First-principles data

At the PBE level, RuCo₄Si₁₀ (space group R3̄m) (-1.5% uniaxial strain along [0001]) shows a cell parameter a of 3.804 Å, a unit-cell edge length c of 47.43 Å, a theoretical density of 5.176 g/cm3, an average nearest-neighbour interatomic distance of 2.303 Å, a minimum distance from Ru to its nearest neighbors of 2.441 Å and a longest Ru–X distance (X = first-shell neighbor) of 2.524 Å.
At the PBE+D3(BJ) level, SnGeS2Te2 (space group Pm) shows a cell parameter a of 5.910 Å, a b of 3.825 Å, a unit-cell edge length c of 6.698 Å, a theoretical density of 5.644 g/cm3, an average nearest-neighbour interatomic distance of 2.659 Å and a lattice angle β of the conventional cell of 97.14 degrees.
At the PBE+D3(BJ) level, MoReSn₂S₈ (space group P3m1) (-1% biaxial strain in the (0001) plane) shows a cell parameter a of 3.359 Å, a unit-cell edge length c of 23.66 Å, a theoretical density of 5.573 g/cm3, an average nearest-neighbour interatomic distance of 2.487 Å, a minimum distance from Mo to its nearest neighbors of 2.450 Å and a longest Mo–X distance (X = first-shell neighbor) of 2.453 Å.
At the PBEsol level, IrCoNi₂Si₄ (space group Pm) (+1.2% biaxial strain in the (001) plane) shows a cell parameter a of 5.310 Å, a b of 3.283 Å, a unit-cell edge length c of 5.744 Å, a theoretical density of 7.975 g/cm3, an average nearest-neighbour interatomic distance of 2.299 Å and a minimum distance from Co to its nearest neighbors of 2.302 Å.
According to PBEsol, KLaHfNbO6 (space group F-43m) (at 4.5 GPa) has a cell parameter a of 8.033 Å, a theoretical density of 6.989 g/cm3, an average nearest-neighbour interatomic distance of 2.158 Å, a minimum distance from Hf to its nearest neighbors of 2.035 Å, a longest Hf–X distance (X = first-shell neighbor) of 2.035 Å and a (V − V_0)/V_0 of -2.233 %.
At the PBE level, ordered Ge₀.₅Si₀.₅O₂ (space group C2) (-0.75% biaxial strain in the (001) plane) shows a cell parameter a of 5.007 Å, a b of 8.927 Å, a unit-cell edge length c of 8.547 Å, a theoretical density of 2.865 g/cm3, an average nearest-neighbour interatomic distance of 1.657 Å and a minimum distance from O to its nearest neighbors of 1.617 Å.
According to PBE, NbAg₂ (space group P6₄22) (at 4.5 GPa) has a cell parameter a of 4.930 Å, a unit-cell edge length c of 7.450 Å, a theoretical density of 9.804 g/cm3, an average nearest-neighbour interatomic distance of 2.803 Å and a ⟨d⟩ from the Ag site to its 10 NNs of 2.852 Å.
According to PBEsol, Sb (space group Pm-3m) has a cell parameter a of 3.068 Å, a theoretical density of 7.003 g/cm3, an average nearest-neighbour interatomic distance of 3.068 Å and a smallest separation between any antimony atom and another atom of 3.068 Å. Experiment gives it a = 3.16 Å (diffraction). Experiment gives Sb (hexagonal, R-3m) a density of 6.69 g/cm³ (293 K).
According to PBE, HfTaNb₂Si₄ (space group Pmmm) (at 10 GPa) has a cell parameter a of 3.572 Å, a b of 4.578 Å, a unit-cell edge length c of 7.508 Å, a theoretical density of 8.895 g/cm3, an average nearest-neighbour interatomic distance of 2.582 Å and a minimum distance from Si to its nearest neighbors of 2.567 Å.
According to PBE, AuIn (space group P4/mmm) has a cell parameter a of 3.459 Å, a unit-cell edge length c of 3.592 Å, a theoretical density of 12.05 g/cm3, an average nearest-neighbour interatomic distance of 3.034 Å and a smallest separation between any gold atom and another atom of 3.034 Å.
According to PBE, Mn₂Pt₂GaBi (space group R3m) (no spin) has a cell parameter a of 4.114 Å, a unit-cell edge length c of 22.99 Å, a theoretical density of 11.51 g/cm3 and an average nearest-neighbour interatomic distance of 2.512 Å.
At the PBEsol level, anatase-type SnO2 (space group I41/amd) (+1.2% biaxial strain in the (001) plane) shows a cell parameter a of 4.063 Å, a unit-cell edge length c of 10.13 Å, a theoretical density of 5.986 g/cm3, an average nearest-neighbour interatomic distance of 2.070 Å, a minimum distance from O to its nearest neighbors of 2.070 Å and a longest O–X distance (X = first-shell neighbor) of 2.083 Å. As measured, unstrained SnO2 (cassiterite, P42/mnm) has a density of 7 g/cm³ (synthetic).